alpha-Mg3Bi2 (P-3m1) | r2SCANh | stiffness matrix element C33 79.4 GPa | stiffness matrix element C44 13.9 GPa | stiffness matrix element C66 18.2 GPa
Pb2VO2(SeO3)2Cl (P21) | LAK | unit-cell parameter a 8.481 Å | length of lattice vector b 5.350 Å | c 10.853 Å | β angle 111.99 deg [measured: a = 8.333, b = 5.317, c = 10.71 Å (single crystal, 293 K, single-crystal X-ray diffraction, on the paper's own axes)]
CaC2-type BaC2 | B3LYP | calculated bandgap 3.5 eV
Pt2Al3 (P-3m1) | HSE06 | cell volume per atom 16 Å³/atom